First-principles data

| Crystal | Space group | Case | Functional | Remark | Result | expt. |
|---|---|---|---|---|---|---|
| orthorhombic barium scandium telluride (BaSc<sub>2</sub>Te<sub>4</sub>) | Cccm | - | DFT-LDA | - | theoretical smallest direct gap 1.456 eV | - |
| monoclinic potassium lithium tin sulfide (KLiSnS<sub>2</sub>) | C2/m | at 1 GPa | DFT (PBEsol) | without LO-TO splitting | highest zone-center phonon frequency 468 cm⁻¹ | - |
| tetragonal lithium zinc scandium selenide (LiZn<sub>2</sub>ScSe<sub>4</sub>) | I-42m | - | MACE-MPA-0 (machine-learned potential) | - | bulk modulus 41 GPa | - |
| BaCaAg2As2 | P-3m1 | -1% biaxial strain in the (11-20) plane | DFT (PBEsol) | - | volume 23.6 Å³ per atom | - |
| orthorhombic zirconium copper phosphide (Zr<sub>2</sub>CuP) | Amm2 | - | DFT (PBEsol) | - | volume 16.6 Å³ per atom | - |
| monoclinic copper silver oxide (CuAg<sub>2</sub>O) | C2/m | - | HSE06 hybrid DFT | - | density of states within about 0.4 eV of the Fermi level 0.116 states/eV per atom; energy of mixing from Ag3O and Cu3O in the P-31m structure 10.25 meV/atom | - |
| orthorhombic YPd intermetallic | Cmcm | - | DFT (PBEsol) | - | lowest optical phonon at the zone centre (negative if imaginary) 93.92 cm⁻¹ | - |
| L12 Fe<sub>3</sub>Ga | Pm-3m | +2% biaxial strain in the (001) plane | vdW-DF2 | - | volume 13.1 Å³ per atom | unstrained Fe3Ga (Pm-3m): volume 12.67 Å³/atom (diffraction) |
| orthorhombic Zr<sub>2</sub>TiPt<sub>3</sub>GeSi<sub>2</sub> | Imm2 | +2.25% shear strain between [010] and [001] | PBEsol+DMFT | - | largest lasting moment of a d shell in the paramagnet 0.021 μB; largest instantaneous moment of a d shell 1.560 μB | - |
| monoclinic LaAlSeS | Pm | - | r2SCAN+D3(BJ) | - | volume 23.4 Å³ per atom | - |
| monoclinic Sc<sub>6</sub>Bi<sub>4</sub>SeS | C2/m | - | SCAN | - | density of states within about 0.4 eV of the Fermi level 0.439 states/eV per atom | - |
| trigonal Hf<sub>2</sub>Se<sub>3</sub>Te | P3m1 | - | rVV10 | - | bulk modulus 33 GPa | - |
| monoclinic TaTi<sub>3</sub>CN | Cm | - | PET-OMat-S (machine-learned potential) | - | shear modulus (Hill average) 40.24 GPa; Young's modulus (Hill average) 111.6 GPa; Poisson's ratio (Hill average) 0.387; longitudinal speed of sound in a polycrystal 5.437 km/s; transverse speed of sound in a polycrystal 2.333 km/s; elastic Debye temperature 332.8 K | - |
| cubic BaZrO<sub>3</sub> | - | -1% uniaxial strain along [001] | r2SCAN meta-GGA | - | static dielectric constant 54.3 | unstrained BaZrO3 (cubic perovskite, Pm-3m): static permittivity 43 |
| rhombohedral scandium titanium phosphide (ScTiP<sub>2</sub>) | R-3m | - | BEEF-vdW | - | volume 16.9 Å³ per atom | - |
| Cu3Au-type Mn<sub>3</sub>Ge | - | +2.4% uniaxial strain along [001], other dimensions held | PBEsol+DMFT | - | theoretical band gap 0.00 eV | unstrained Mn3Ge (phase not stated): band gap 0 eV (a metal, no gap) |
| trigonal Pd<sub>2</sub>In<sub>3</sub> intermetallic | P-3m1 | +1.2% uniaxial strain along [0001] | optB88-vdW | doubtful | energy relative to the unstrained cell 0.924 meV/atom | - |
| tetragonal calcium cobalt silicide (CaCo<sub>2</sub>Si<sub>2</sub>) | I4/mmm | +2.4% biaxial strain in the (001) plane | PET-MAD-S 1.6 (machine-learned potential) | - | energy relative to the unstrained cell 12.27 meV/atom; mean in-plane stress, positive in tension 5.346 GPa | - |
| orthorhombic Sc<sub>2</sub>S<sub>2</sub>Se | Immm | +2% uniaxial strain along [001], other dimensions held | M06 | - | theoretical band gap 2.96 eV | - |
| monoclinic lanthanum hafnium oxide (La<sub>2</sub>HfO<sub>5</sub>) | C2/c | - | r2SCAN+D3(BJ)-ATM | - | mean electronic relative permittivity 4.311; long-wavelength refractive index (mean over directions) 2.076 | - |
| Cd2MnI5Cl | Cm | - | r2SCAN+rVV10 | - | largest spin moment on one atom 4.523 μB | - |
| tetragonal lanthanum silver mercury silicide (LaAg<sub>2</sub>HgSi) | I4mm | - | r2SCAN meta-GGA | - | volume 22.0 Å³ per atom | - |
| Co2Si2Ge | P-3m1 | - | HSE06 hybrid DFT | - | lowest optical phonon at the zone centre (negative if imaginary) 157.0 cm⁻¹ | - |
| cubic hafnium titanium carbide (Hf<sub>3</sub>TiC<sub>4</sub>) | Pm-3m | - | DFT (PBEsol) | - | Poisson's ratio (Hill average) 0.198; longitudinal speed of sound in a polycrystal 6.690 km/s; transverse speed of sound in a polycrystal 4.106 km/s; elastic Debye temperature 594.2 K | - |
| orthorhombic calcium yttrium silver telluride (CaYAgTe<sub>3</sub>) | Cmcm | - | DFT (PBEsol) | - | theoretical smallest direct gap 0.835 eV | - |
| tetragonal WRuNi<sub>2</sub> intermetallic | I4/mmm | - | HISS | - | volume 12.2 Å³ per atom | - |
| In4PSb3 | P-4m2 | - | DFT (PBEsol) | - | bulk modulus 47 GPa | - |
| Sr2AgAl | Fm-3m | - | r2SCAN meta-GGA | - | formation energy -0.15 eV per atom | - |
| tetragonal FeCoNi<sub>2</sub> intermetallic | P4/mmm | +2% biaxial strain in the (001) plane | r2SCAN meta-GGA | - | volume 11.1 Å³ per atom | - |
| rhombohedral SrNiAuZn intermetallic | R3m | - | DFT (PBEsol) | - | volume 21.0 Å³ per atom | - |
| cubic ZrCu<sub>4</sub>Ga intermetallic | F-43m | - | DFT (PBEsol) | - | highest zone-centre vibration of the computed cell 343.8 cm⁻¹; Poisson's ratio (Hill average) 0.427 | - |
| monoclinic FeCo<sub>4</sub>Pd intermetallic | P2/m | - | PET-OMat-S (machine-learned potential) | - | lowest optical phonon at the zone centre (negative if imaginary) 100.5 cm⁻¹ | - |